Calculated properties

| formula | space group | system | theory | remark | result | experiment |
|---|---|---|---|---|---|---|
| YFe2Al2C | P4/mmm | - | PBEsol | - | a 3.816 angstrom; unit-cell parameter c 5.503 angstrom; mass density 5.523 g/cm³; average nearest-neighbor distance ⟨d_NN⟩ 2.213 angstrom; average nearest-neighbor distance around Fe (CN = 2) 1.908 angstrom | - |
| Sn2CGe | P63mc | - | HSE06 | - | bulk modulus K 79 GPa | - |
| Mg4STe3 | Pmn2_1 | - | PBEsol | - | Debye temperature Θ_D from the average sound velocity 201.9 K | - |
| Ga2Se2Te | I4_1md | -2% strain applied along the [001] axis | PBEsol | - | V/N 27.8 A^3/atom | unstrained Ga2Se2Te (I41md): volume = 28.26 Å³/atom (diffraction) |
| B12SiC | R3m | - | PBEsol | - | theoretical electronic band gap 0.00 eV | - |
| CdBeGeSO3 | P1 | - | r2SCAN | - | E_f -1.70 eV atom⁻¹ | - |
| MgGeN2 | I-42d | - | WC | - | E_f -0.80 eV atom⁻¹ | - |
| antiperovskite Mn4N | Pm-3m | +1.5% uniaxial strain along [001], other dimensions held | r²SCAN+rVV10 | - | density of states N(E) averaged over approximately E_F ± 0.2 eV 0.850 states/eV per atom; spin polarization around the Fermi energy -65.89 %; maximum site-projected spin moment 3.903 μB; E_strain 1.549 meV per atom; uniaxial stress (+ tensile, − compressive) 2.514 GPa | unstrained Mn4N (ε, Pm-3m): ordered moment = 3.85 μB (for Mn, 77 K, Mn I site, neutron diffraction) |
| Au2Ni | I4/mmm | - | EAM (force field) | - | lowest optical phonon frequency at Γ (imaginary shown as negative) 75.93 cm^-1 | - |
| Ba2SiGeSe6 | C2 | - | HSE06 | - | average nearest-neighbor distance around Si (CN = 4) 2.271 angstrom; average nearest-neighbor distance around Ge (CN = 4) 2.350 angstrom | - |
| AlAg6 | C2/m | - | r²SCAN+SOC | - | density of states N(E) averaged over approximately E_F ± 0.2 eV 0.273 states/eV per atom | - |
| β-Sn | I4_1/amd | uniaxial strain ∥ [100]: +1.5%, transverse dimensions constant | PBEsol | - | density of states N(E) averaged over approximately E_F ± 0.2 eV 0.477 states/eV per atom; average Fermi velocity 12.70 10⁵ m/s; E_strain 1.469 meV per atom; uniaxial stress (+ tensile, − compressive) 1.160 GPa | - |
| Pb4Cd2S3Se3 | C2/m | - | MACE-MPA-0 (machine-learned potential) | without LO-TO splitting | maximum zone-center phonon frequency (no LO-TO splitting) 200 cm^-1 | - |
| ZnNiZrSc | P4mm | - | HSE06 | - | V/N 17.3 A^3/atom | - |
| GePb3C3Sn | Amm2 | - | r2SCAN | - | density of states N(E) averaged over approximately E_F ± 0.2 eV 0.150 states/eV per atom | - |
| Rb2SiF2Cl4 | C2/m | - | HSE06 | - | mass density 2.664 g/cm³; average nearest-neighbor distance ⟨d_NN⟩ 2.249 angstrom; a 11.62 angstrom; unit-cell parameter b 7.119 angstrom; unit-cell parameter c 7.064 angstrom; lattice parameter β (conventional cell) 126.1 ° | - |